| Compound | Symmetry | System | measured | Theory | Remark | Ionization energy [eV] |
|---|---|---|---|---|---|---|
| (010)-oriented ScCu3In2O6 surface | No. 12 | 14.8 Å film | - | DFT-PBEsol | - | 4.39 |
| TiAsI | No. 156 | 2D sheet, 2 layers | - | DFT-r2SCAN | doubtful | 5.95 |
| SiO2 | P21 | (100) surface, 4.4 Å film | SiO2 (amorphous): ionisation energy = 9.4 eV | DFT-PBEsol | - | 8.37 |
| orthorhombic GeS | Pnma | sheet, 2 layers | GeS (orthorhombic layered, Pnma): ionisation energy = 5.74 eV (XPS) | DFT (LDA) | - | 4.82 |
| (110)-oriented ordered LiCl0.5Br0.5 surface | No. 123 | 5.3 Å film | - | TPSS | - | 7.06 |
| (110)-oriented HfSiO4 surface | No. 141 | 11.7 Å film | - | DFT-r2SCAN | - | 8.26 |
| BiSbSe3 | No. 160 | 2D sheet, 3 layers | - | DFT-PBE | doubtful | 5.34 |
| (101)-oriented Bi2O2Se surface | No. 139 | 7.4 Å film | Bi2O2Se (I4/mmm): ionisation energy = 5.1 eV (n-type, valence band level) | r2SCAN+D4 | - | 4.90 |
| (11-20)-oriented Ge2SiC surface | No. 156 | 3.5 Å film | - | DFT (LDA) | - | 4.84 |
| (110)-oriented zinc-blende AlAs surface | No. 216 | 8.0 Å film | AlAs (F-43m): ionisation energy = 6 eV | r2SCAN+D3(BJ) | - | 5.65 |
| BeZn2S3 | P3m1 | (11-20) surface, 5.5 Å film | - | DFT (LDA) | - | 6.42 |
| HfSiSe | P4/nmm | (100) surface, 7.1 Å film | - | DFT-HSE06 | doubtful: the step to a band edge, which was taken from another method's bands, may not hold here | 5.12 |